DFT results

K2SO4 (Pnma)
functional: r²SCANh
isotropic shear modulus: 18.7 GPa
isotropic Young's modulus: 47.5 GPa
isotropic Poisson's ratio: 0.272
elastic constant C11: 63.7 GPa
elastic constant C12: 23.7 GPa
elastic constant C13: 22.1 GPa
measured: shear modulus = 17.4 GPa, Young's modulus = 44.1 GPa, Poisson's ratio = 0.27

C14 TiCr₂ (P6₃/mmc)
functional: PBEsol, Reuss's bound at 300 K, on the crystal relaxed again in that
bulk modulus: 208 GPa
measured: bulk modulus = 159 GPa (C14)

demicheleite-(Br) (BiSBr)
functional: HSE
energy of formation: -0.6 eV/atom
measured: formation enthalpy = -168.2 kJ/mol, or -0.5811 eV/atom (powder, 298 K, decomposition pressure measurements)

CsCuS₆ (P-1)
functional: PBE+D3
lattice constant a: 7.100 Å
lattice constant b: 10.666 Å
lattice constant c: 11.141 Å
cell angle α: 74.56 degrees
cell angle β: 86.32 degrees
cell angle γ: 78.15 degrees

Pd₂Al (Pnma)
functional: BLYP
energy of formation: -0.8 eV/atom

In₂Te₃ (Imm2), lattice parameters and atomic positions from r2SCAN+rVV10
functional: an optimally tuned hybrid with spin-orbit coupling
theoretical band gap: 1.0 eV
measured: In2Te3 (sphalerite, high-temperature, F-43m): band gap = 1.0 eV (298 K, approximate)

ZnBr₂ (I4₁/acd)
functional: r²SCAN
energy of formation: -1.0 eV/atom
measured: formation enthalpy = -328 kJ/mol (298 K)

TlCr5Se8 (C2/m)
functional: r²SCAN
volume: 22 Å³/atom
measured: volume = 20.76 Å³/atom (diffraction)

B1 AgBr
functional: optB88-vdW
elastic constant C33: 67.6 GPa
elastic constant C44: 6.8 GPa
elastic constant C66: 6.8 GPa
measured: C44 = 7.2 GPa (300 K)

CeSn₃ (Pm-3m)
functional: HSE06, corrected for spin-orbit coupling
energy of formation: -0.6 eV/atom
measured: formation enthalpy = -49.08 kcal/mol (AuCu3 type, 298 K, DTA)

B33 ZrNi (Cmcm)
functional: HSE06+D3
Debye temperature: 289 K
measured: Debye temperature = 270 K (CrB type)

ThSi (Pnma)
functional: PET-MAD (a learned potential that was trained on r²SCAN), at its own relaxed structure and not DFT's
volume: 24 Å³/atom
measured: volume = 24.08 Å³/atom (diffraction)

MnWO₄ (P2/c)
functional: r²SCAN+D3
remark: D3 may have made this false; the highest of several in any direction; with HSE06's ε∞
LO phonon at Γ: 881 cm⁻¹

cubic perovskite KMnF₃
functional: r²SCAN0
energy of formation: -3.2 eV/atom

AlB2-type LuB₂
functional: SCAN
volume: 11 Å³/atom
measured: volume = 11.26 Å³/atom (diffraction)

iseite (Mn₂Mo₃O₈)
functional: GGA-PBE
spin moment of Mn: 3.94 μB
spin moment of Mo: 0.01 μB
measured: ordered moment = 4.3 μB (for Mn, 4.2 K, neutron powder diffraction)

B2 CsBr
functional: r²SCAN+rVV10
TO phonon at Γ: 78.4 cm⁻¹
measured: zone-centre TO phonon = 76 cm⁻¹ (CsCl structure, 80 K, inelastic neutron scattering)

B11 TiAu (P4/nmm)
functional: LAK
lattice constant a: 3.356 Å
lattice constant c: 6.254 Å
measured: a = 3.335, c = 6.028 Å

BaSrTi2O6 (Fm-3m), on the r2SCAN structure
functional: DD-RSH-CAM with spin-orbit coupling
theoretical least direct gap: 4.12 eV
measured: BaSrTi2O6 (alloy, Pm-3m): smallest direct gap = 3.96 eV (film, optical transmittance)

hP12-WB2 (P63/mmc)
functional: DFT-LDA
elastic constant C33: 743 GPa
elastic constant C44: 249 GPa
elastic constant C66: 238 GPa

langasite-type Sr₃Ga₃TaSi₂O₁₄
functional: r²SCANh
theoretical least direct gap: 5.73 eV

galena (PbS) (Fm-3m)
functional: HSE
remark: of the electrons alone, at long wavelengths
refractive index: 3.61
birefringence: 0.000
measured: refractive index = 4.2

GdAl2 (Fd-3m)
functional: B3LYP
isotropic shear modulus: 55.5 GPa
isotropic Young's modulus: 134 GPa
isotropic Poisson's ratio: 0.202
elastic constant C11: 160 GPa
elastic constant C12: 32.1 GPa
elastic constant C13: 32.1 GPa
measured: C11 = 161 GPa, C12 = 34.92 GPa (4 K, measured elastic constants)

LiBa₄Ga₅Se₁₂ (P-42₁c)
functional: LAK
volume: 29 Å³/atom
measured: volume = 27.35 Å³/atom (93 K, diffraction)

Ni₂ZrSn (Fm-3m)
functional: revPBE
longitudinal speed of sound: 4.85 km/s
transverse speed of sound: 2.29 km/s
Debye temperature: 300 K
measured: Debye temperature = 318 K (Heusler)

Heusler Cu₂MnIn
functional: B3LYP
volume: 16 Å³/atom
measured: volume = 14.80 Å³/atom (diffraction)

orthorhombic RhGe
functional: vdW-DF3-opt2
energy of formation: -0.5 eV/atom
measured: formation enthalpy = -110 kJ/mol (by direct synthesis calorimetry)

C14 ScFe₂ (P6₃/mmc)
functional: r²SCAN+rVV10
volume: 14 Å³/atom
measured: ScFe2 (Fd-3m): volume = 14.53 Å³/atom (diffraction)

beta-PbF₂
functional: HSEsol
bulk modulus: 80 GPa
measured: bulk modulus = 61 GPa (fluorite)

C54 TiSi₂ (Fddd)
functional: r²SCANh
lattice constant a: 4.773 Å
lattice constant b: 8.214 Å
lattice constant c: 8.480 Å
measured: a = 4.8, b = 8.27, c = 8.55 Å (quoted from Rosenkranz and Frommeyer, on the paper's own axes)

C14 YOs₂ (P6₃/mmc)
functional: HSEsol
spin moment of Os: 0.17 μB

half-Heusler TiNiSn (F-43m)
functional: r²SCAN+D4
isotropic shear modulus: 77.9 GPa
isotropic Young's modulus: 197 GPa
isotropic Poisson's ratio: 0.265
elastic constant C11: 252 GPa
elastic constant C12: 84.0 GPa
elastic constant C13: 84.0 GPa
measured: shear modulus = 67.5 GPa (half-Heusler, isotropic polycrystal, printed as c44, RUS), Young's modulus = 171.6 GPa, Poisson's ratio = 0.271 (half-Heusler, polycrystal, RUS)